Within HSE06+D3, Bi$_4$Ge$_3$O$_{12}$ (I$\bar{4}$3d) is found to have an average volume per atom of 15 Å3/atom. Experiment gives it a volume of 15.34 Å³/atom (diffraction).

Within SCAN, hexagonal Laves phase ScOs$_2$ is found to have an average volume per atom of 16 Å3/atom.

Pb$_3$Bi(PO$_4$)$_3$ (Cc) was studied in r2SCAN0, where its average volume per atom equals 15 Å3/atom.

Within r2SCAN+rVV10, celestine (SrSO$_4$) is found to have an average volume per atom of 13 Å3/atom. Measurements on SrSO4 (Pnma) find a volume of 12.79 Å³/atom (diffraction).

Within revPBE+D3, chalcostibite CuSbS$_2$ is found to have an average volume per atom of 20 Å3/atom. When CuSbS2 (Pnma) is measured, the volume is 20.69 Å³/atom (diffraction).

dimorphite (As$_4$S$_3$) was studied in vdW-DF2, where its average volume per atom equals 31 Å3/atom. As measured, it has a volume of 26.08 Å³/atom (diffraction).

Within PET-OMATPES (a learned potential that was trained on r2SCAN), at its own relaxed structure and not DFT's, B1 NaCl is found to have an average volume per atom of 22 Å3/atom. When it is measured, the volume is 22.19 Å³/atom (diffraction).

Within MS2, IrS2 (Pnma) is found to have an average volume per atom of 17 Å3/atom. When IrS2 (Pnma) is measured, the volume is 16.54 Å³/atom (diffraction).

Within DFT (PBE), famatinite-type Cu$_3$SbSe$_4$ is found to have an average volume per atom of 23 Å3/atom. Experiment gives it a volume of 22.59 Å³/atom (diffraction).

Within RPBE, body-centered cubic Ag$_3$PO$_4$ is found to have an average volume per atom of 15 Å3/atom. As measured, it has a volume of 13.68 Å³/atom (diffraction).

Within r2SCAN0, GdB$_6$ (Pm$\bar{3}$m) is found to have an average volume per atom of 10 Å3/atom. When it is measured, the volume is 9.93 Å³/atom (diffraction).

Tl$_3$AsSe$_3$ (R3m) was studied in SCAN, where its average volume per atom equals 30 Å3/atom. Experimentally, it has a volume of 28.50 Å³/atom (diffraction).